Compound & Space group & Case & Method & Remark & Result & measured \\
\hline
BAlN2 & R3m & - & DFT-PBEsol & - & bulk elastic modulus 256 GPa & - \\
FrScSe$_2$ & R$\bar{3}$m & using the FrLuSe$_2$ cell parameters & DFT-PBEsol & without LO-TO splitting & maximum zone-center phonon frequency (no LO-TO splitting) 242 cm^-1 & - \\
Sr2TlInBr2Cl4 & P1 & - & DFT-PBEsol & - & formation energy per atom -1.79 eV atom⁻¹ & - \\
PdAgZn & I4mm & - & DFT-PBEsol & - & formation energy per atom -0.28 eV atom⁻¹ & - \\
WOBr3 & C2/m & - & r2SCAN+rVV10 & - & a-axis length 13.10 angstrom; lattice constant b 3.759 angstrom; c-axis lattice parameter 11.32 angstrom; crystal density 5.896 g cm⁻³; average nearest-neighbor distance ⟨d$_{NN}$⟩ 2.245 angstrom; conventional-cell β 117.2 degrees & WOBr3 (phase not stated): density = 5.87 g/cm³ \\
Ba$_2$SrO$_3$ & Cmcm & at 3 GPa & DFT-r2SCAN & without LO-TO splitting & maximum zone-center phonon frequency (no LO-TO splitting) 467 cm^-1 & - \\
BeZnS$_2$ & P$\bar{4}$m2 & - & DFT-r2SCAN & - & a-axis length 3.610 angstrom; c-axis lattice parameter 5.186 angstrom; crystal density 3.404 g cm⁻³; average nearest-neighbor distance ⟨d$_{NN}$⟩ 2.184 angstrom; shortest interatomic distance involving Zn 2.307 angstrom & - \\
WS$_3$ & Im$\bar{3}$ & - & DFT-r2SCAN & without LO-TO splitting & maximum zone-center phonon frequency (no LO-TO splitting) 464 cm^-1 & - \\
Ta$_2$TiB$_6$ & P6/mmm & - & DFT-PBEsol & - & softest optical mode frequency at q = 0 (negative if unstable) 183.0 cm^-1; phonon-limited in-plane resistivity ρ$_{ab}$ at 300 K 5.689 μΩ-cm; ρ$_{ph}$(300 K) along c 5.502 μΩ-cm; EPC constant λ 0.360; electron mean free path at 300 K 14.55 nm & - \\
Cd5ZnS4Se2 & Cm & - & DFT-PBEsol & - & bulk elastic modulus 60 GPa & - \\
Cd2Pb2SSe3 & P3m1 & - & WC & - & electron effective mass m* 0.25 m0 & - \\
Cd3HgS4 & Cmmm & on the lattice of Mg3HgS4 & DFT-r2SCAN & without LO-TO splitting & maximum zone-center phonon frequency (no LO-TO splitting) 311 cm^-1 & - \\
Na2S & Pnma & - & BEEF-vdW & - & volume per atom 21.7 Å^3/atom & Na2S (Fm-3m): volume = 23.39 Å³/atom (diffraction) \\
NaBeAs & P$\bar{6}$m2 & - & PET-OMAD-S (machine-learned potential) & - & bulk elastic modulus 41 GPa & - \\
FeN & I4/mmm & - & HSE03 & - & volume per atom 9.5 Å^3/atom & FeN (F-43m): volume = 9.99 Å³/atom (diffraction) \\
WTaN$_2$ & P3m1 & using the WMoN$_2$ cell parameters & HISS+SOC & - & density of states within about 0.2 eV of the Fermi energy 0.500 states/eV per atom; mean carrier speed at the Fermi energy 3.262 10⁵ m/s & - \\